DFT results

| compound | space group | system | theory | remark | result | measured |
|---|---|---|---|---|---|---|
| sphalerite-type cadmium telluride | - | - | PBEsol | - | average volume per atom 34 Å3/atom | volume 34.01 Å³/atom (diffraction) |
| hexagonal close-packed molybdenum | - | - | PBE | - | D(E) averaged from about 0.2 eV below to about 0.2 eV above EF 1.350 states/eV per atom; average vF 4.991 10⁵ m/s; E − E_fcc 13.94 meV per atom | - |
| O3-nickel dioxide | - | (0001) plane strained biaxially by +1.2% | LDA | - | average volume per atom 10 Å3/atom | - |
| ordered Sn₀.₅Si₀.₅O₂ | #5 | - | LDA | - | average volume per atom 17 Å3/atom | - |
| Ga₃Ag₃Ca₂ | #6 | (010) plane strained biaxially by -3% | vdW-DF2 | - | D(E) averaged from about 0.2 eV below to about 0.2 eV above EF 0.476 states/eV per atom | - |
| AlPO4 | I-4 | - | LDA | - | lowest optical phonon frequency at Γ (imaginary shown as negative) 138.1 cm-1 | - |
| Al₅In | #12 | +1.5% [001] uniaxial strain | PBE | - | lattice parameter along the a axis 5.101 Å; b lattice parameter 8.971 Å; lattice constant c 5.075 Å; density 3.755 g cm⁻³; average nearest-neighbor distance ⟨dNN⟩ 2.897 Å; smallest first-neighbour distance of aluminum 2.865 Å | - |
| cadmium oxide (CdO) | #225 | 6 GPa | PET-OMat-S (machine-learned potential) | without LO-TO splitting | highest optical phonon frequency at Γ 267 cm-1 | CdO (rocksalt, Fm-3m) at ambient pressure: highest zone-centre phonon 262 cm⁻¹ (infrared measurements) |
| ordered Mo₀.₅W₀.₅O₃ | #123 | - | LDA | without LO-TO splitting | highest optical phonon frequency at Γ 1033 cm-1 | - |
| In₂BN₃ | #36 | - | PBE | doubtful: it includes the strain energy of another functional's geometry | heat of formation -0.2 eV per atom | - |
| hexagonal close-packed titanium | - | - | PBEsol | - | D(E) averaged from about 0.2 eV below to about 0.2 eV above EF 1.061 states/eV per atom; average vF 2.756 10⁵ m/s; ΔE vs. BCC -104.4 meV per atom | - |
| Al₂GaP₃ | #156 | - | PBEsol | - | electron effective mass m* 0.34 m_0 | - |
| FeCdTe₂ | #115 | (001) plane strained biaxially by +3% | MACE-MPA-0 (machine-learned potential) | - | strain energy Es 7.797 meV per atom; average in-plane stress (tensile positive) 1.299 GPa | - |
| Bi₂AlSc | #160 | - | PBE | - | density 5.683 g cm⁻³; average nearest-neighbor distance ⟨dNN⟩ 2.814 Å; lattice parameter along the a axis 4.590 Å; lattice constant c 23.53 Å; Bi-site bond length averaged over the 4 nearest neighbours 2.857 Å | - |
| MgZrRuIn | P4mm | - | PET-MAD-S 1.6 (machine-learned potential) | - | G_Hill 46.17 GPa; isotropic Young's modulus in the Voigt–Reuss–Hill (VRH) scheme 116.8 GPa; elastic stiffness constant C11 161.7 GPa; elastic stiffness constant C12 55.48 GPa; elastic stiffness constant C13 64.64 GPa; elastic stiffness constant C33 85.24 GPa | - |
| lithium bifluoride (LiHF₂) | #166 | - | r²SCAN | - | εs 10 | - |